SiSe (Fm-3m, No. 225) by vdW-DF → V/N 22.7 Å³ per atom
Cd3Mg3S2Se4 (P3m1, No. 156), uniaxial strain ∥ [11-20]: -2% by DFT (r2SCAN) → V/N 26.2 Å³ per atom
Ti3In (Cmcm, No. 63) by DFT (PBEsol) → V/N 17.4 Å³ per atom
CuAu-ordered InGaSb2 (P-4m2, No. 115) by SevenNet-l3i5 (machine-learned potential) → V/N 33.1 Å³ per atom
Tl5Br4I (C2/m) by DFT (PBEsol) → V/N 36.2 Å³ per atom
CaTiPb2O6 (P4mm, No. 99), (001) in-plane biaxial strain of -0.75% by DFT (PBEsol) → V/N 14.0 Å³ per atom
AgAu3Sn (C2/c, No. 15) by DFT (LDA) → V/N 17.7 Å³ per atom
SnSi2O6 (C222), at 5 GPa by PET-OMAD-S (machine-learned potential) → V/N 15.2 Å³ per atom
K4NiPdS4 (C2/m, No. 12) by DFT (PBEsol) → V/N 22.8 Å³ per atom
Pt5Al (Cmmm, No. 65) by hybrid DFT (HSE06) → V/N 14.8 Å³ per atom
SeTe (C2/m, No. 12), (001) in-plane biaxial strain of -1% by DFT (LDA) (remark: doubtful: it relaxed to a cell whose proportions differ from the given one's by over 8%) → V/N 28.7 Å³ per atom
tetragonal YC2, uniaxial strain ∥ [110]: +2% by PET-OMat-S (machine-learned potential) → V/N 14.2 Å³ per atom; vs experiment: unstrained YC2 (I4/mmm): volume = 13.95 Å³/atom (diffraction)
Ba4ZnAg2Al (Pmm2, No. 25), ordered, space group Pmm2, 0% unlike pairs by MACE-MPA-0 (machine-learned potential) → V/N 37.0 Å³ per atom
ZrSnSe2S2 (P-4, No. 81), (110) in-plane biaxial strain of +0.8% by DFT (PBEsol) → V/N 29.2 Å³ per atom
AgPt7 (R-3m, No. 166), 2.5 GPa by DFT (PBEsol) → V/N 15.0 Å³ per atom
BaGe7P12 (R-3, No. 148), (0001) in-plane biaxial strain of -1% by DFT (PBEsol) → V/N 20.9 Å³ per atom
Mg2Hg2SSe3 (R3m), +1.5% uniaxial strain along [1-100] by hybrid DFT (HSE06) → V/N 27.1 Å³ per atom
Zr3Cr2Cu (Cmmm) by DFT (r2SCAN) → V/N 18.2 Å³ per atom
Ba2CuO3 (Immm, No. 71), uniaxial strain ∥ [010]: +1.2% by DFT (r2SCAN) → V/N 17.1 Å³ per atom
hexagonal-diamond Ge, (11-20) in-plane biaxial strain of +3% by DFT (PBEsol) → V/N 23.9 Å³ per atom; vs experiment: unstrained Ge (Fd-3m): volume = 22.64 Å³/atom (298 K, diffraction)
Sc3GaSe3S3 (R3, No. 146) by hybrid DFT (HSE06) → V/N 22.0 Å³ per atom
BaSnO3 (R-3), at 5 GPa by DFT (r2SCAN) → V/N 15.5 Å³ per atom; vs experiment: BaSnO3 (Pm-3m) at ambient pressure: volume = 13.87 Å³/atom (diffraction)
SnCd3STe3 (P3m1) by DFT (r2SCAN) → V/N 34.0 Å³ per atom
Mg2GeSe4 (Fd-3m, No. 227), (001) in-plane biaxial strain of -0.75% by mBEEF → V/N 22.9 Å³ per atom
CuInSn (F-43m) by DFT (LDA) → V/N 20.2 Å³ per atom
Rh2Pt2Ni3Al7 (P4/mmm) by DFT (r2SCAN) → V/N 12.9 Å³ per atom
Hg2Pb3S3Se2 (Imm2) by DFT (PBEsol) → V/N 24.5 Å³ per atom
W5Ni (Cmmm, No. 65) by SevenNet-l3i5 (machine-learned potential) → V/N 15.5 Å³ per atom
CsNa2Bi (Pmmn, No. 59) by PET-MAD-S 1.6 (machine-learned potential) → V/N 40.4 Å³ per atom
PdCu3Au (Cm, No. 8), 8 GPa by EAM (force field) → V/N 12.8 Å³ per atom
Cs2O8IBr (I-4m2, No. 119) by DFT (LDA) → V/N 18.5 Å³ per atom
Zr2Ni3Si4 (P-3m1) by DFT (PBEsol) → V/N 15.2 Å³ per atom